PET-OMat-S (machine-learned potential) predicts that ordered Ga$_{0.5}$Al$_{0.5}$As in P4/mmm has a B$_{0}$ of 76 GPa.
DFT-PBE gives CdPt3 in Pm-3m (remark: doubtful) a B$_{0}$ of 191 GPa.
PET-OMat-S (machine-learned potential) gives TaMoC$_{2}$ in P$\bar{6}$m2 a B$_{0}$ of 241 GPa.
PET-OMat-S (machine-learned potential) gives FeCoB$_{2}$ in I$\bar{4}$m2 a B$_{0}$ of 269 GPa.
DFT-PBE gives strontium titanate (SrTiO$_{3}$) in R3m a B$_{0}$ of 129 GPa. In experiments on SrTiO3 (Pm-3m), the bulk modulus is 174.1 GPa (adiabatic).
DFT-PBE gives Al$_{3}$As$_{2}$P in P3m1 a B$_{0}$ of 72 GPa.
PET-MAD-S 1.6 (machine-learned potential) predicts that delta′-niobium nitride (started as P63/mmc) has a B$_{0}$ of 238 GPa. In experiments on NbN (hexagonal epsilon, P63/mmc), the bulk modulus is 373 GPa (ceramic, 300 K, ultrasonic measurements).
MACE-MPA-0 (machine-learned potential) predicts that ordered In$_{0.5}$AlGa$_{0.5}$S$_{3}$ in R3 has a B$_{0}$ of 86 GPa.
DFT-PBEsol predicts that diamond-structure lead in Fd$\bar{3}$m has a B$_{0}$ of 31 GPa. Measurements on Pb (cubic, Fm-3m) find a bulk modulus of 44.7 GPa (300 K).
rigid-ion Morse (force field) gives SnGe$_{2}$O$_{6}$ in C2 a B$_{0}$ of 9 GPa.
optB88-vdW predicts that hafnium nitride (HfN) in Fm$\bar{3}$m (on the lattice of InN) has a B$_{0}$ of 166 GPa. In experiments on unstrained HfN (Fm-3m), the bulk modulus is 260 GPa.
MACE-MPA-0 (machine-learned potential) predicts that Al$_{4}$GeO$_{8}$ in C2/m has a B$_{0}$ of 169 GPa.
MACE-MPA-0 (machine-learned potential) gives TiSnO in P3m1 (remark: doubtful: it relaxed to a cell whose proportions differ from the given one's by over 8%) a B$_{0}$ of 54 GPa.
DFT (r2SCAN) gives ScGaSi$_{2}$O$_{7}$ in C2 a B$_{0}$ of 179 GPa.
MACE-MPA-0 (machine-learned potential) gives In2GaAlO6 in P-6m2 a B$_{0}$ of 168 GPa.
SevenNet-l3i5 (machine-learned potential) gives Pb$_{2}$NbZrO$_{6}$ in P4/mmm a B$_{0}$ of 152 GPa.
DFT-PBE gives InGaAlAs$_{3}$ in Imm2 a B$_{0}$ of 58 GPa.
EAM (force field) predicts that L12-ordered Fe$_{3}$Pt has a B$_{0}$ of 159 GPa.
PET-OMat-S (machine-learned potential) predicts that CoNi$_{2}$RhAl$_{4}$ in Fmm2 has a B$_{0}$ of 166 GPa.
DFT-PBEsol gives GeS in R3m a B$_{0}$ of 54 GPa. In experiments on GeS (alpha-SnS type, Pnma), the bulk modulus is 40.7 GPa.
DFT-PBE gives palladium (Pd) a B$_{0}$ of 169 GPa. Experimentally, it has a bulk modulus of 189 GPa (fcc).
DFT (LDA) predicts that LiAlGe in F$\bar{4}$3m has a B$_{0}$ of 63 GPa.
PET-MAD-S 1.6 (machine-learned potential) gives MgCdZnS$_{3}$ in P3m1 a B$_{0}$ of 86 GPa.
DFT-PBEsol gives InGaAlSb3 in P63mc a B$_{0}$ of 48 GPa.